NaTbSi2O6 in P-1 was studied in r2SCAN, where its density equals 3.94 g/cm³ and its energy above competing phases equals 1 meV/atom. TaPd2 in Immm was studied in r2SCAN, where its formation energy equals -0.5 eV per atom. Zr2HgIn3 in Cmmm was studied in r2SCAN, where its bulk modulus equals 93 GPa. The (010) surface of TlO(OH) in Pmn21 was studied in r2SCAN, where its ionization potential equals 6.0 eV. InF3 (indium fluoride) in C2/m was studied in r2SCAN, where its bulk modulus equals 28 GPa. the HfZr3O8 (001) surface in P1 was studied in r2SCAN, where its surface energy equals 1.6 J/m². Within r2SCAN, a neutral N vacancy in ScTi3N4 in Cmmm (N-rich) is found to have a formation energy of 3.2 eV. Ba2GeN in Pnma was studied in r2SCAN, where its density equals 5.33 g/cm³, its energy above competing phases equals 32 meV/atom, its cohesive energy equals 3.87 eV/atom and its states at Fermi level equals 0.76 per eV per atom. FePO4 in Cmcm was studied in HSE06, where its computed least direct gap equals 3.45 eV, its density equals 3.84 g/cm³ and its energy above competing phases equals 41 meV/atom. As measured, it has a density of 3.84 g/cm³ (ε, metastable high-pressure polymorph). the CsCl-type ruthenium monosilicide (100) surface was studied in r2SCAN+rVV10, where its surface energy equals 2.2 J/m². Within r2SCAN+D4, As3Se4 in R-3m is found to have a density of 5.62 g/cm³, an energy above competing phases of 141 meV/atom and a states at Fermi level of 0.44 per eV per atom. The (110) surface of LaZn3Ge in Cmcm was studied in r2SCAN (remark: on (110), next to La and Zn), where its energy of NH3's fragments side by side in r2SCAN equals -1.01 eV. the In5As3S3 (13-3) surface in Cm was studied in r2SCAN+rVV10 (remark: may be polar), where its surface energy equals 0.7 J/m². Within r2SCAN, YAlO3 (yttrium orthoaluminate) in P6_3cm is found to have a formation energy of -3.5 eV per atom. In experiments on YAlO3 (perovskite, Pnma), the formation enthalpy is -1813.4 kJ/mol (298 K). the ZrPt3 (0001) surface in P6_3/mmc was studied in r2SCAN, where its work function equals 5.0 eV. Within HSE06, HgIn4As4Se in R3m is found to have a computed band gap of 0.3 eV. Within r2SCAN, the Zr3Ti2Si3 (10-10) surface in P6_3/mcm is found to have an adsorption energy of F by r2SCAN of -3.192 eV. Within the study of doping limits (r2SCAN, against HSE06's band edges), Cu2Nb8O21 in C2/m is found to have a n-type doping limit below the conduction-band bottom of 1.697 eV. Lu2Ni2GaGe3 in Immm was studied in r2SCAN, where its volume equals 17 Å³ per atom. La2GaN3 in C2/c was studied in HSE06, where its computed least direct gap equals 2.79 eV. Rb4BiAl(IO3)10 in C2 was studied in r2SCANh, where its computed band gap equals 4.4 eV. TlScS2 in R-3m was studied in HISS, where its computed band gap by HISS equals 1.45 eV and its computed excess of the least direct gap over the band gap by HISS equals 1.62 eV. Experimentally, TlScS2 (P63/mmc) has a band gap of 1.51 eV (optical). Within r2SCAN, CaNi2Si3 in C2/m is found to have a bulk modulus of 126 GPa. Within the study of doping limits (r2SCAN+rVV10, against HSE06's band edges), TlLaTe4 in P4/nbm is found to have a n-type doping limit below the conduction-band bottom of 0.49 eV.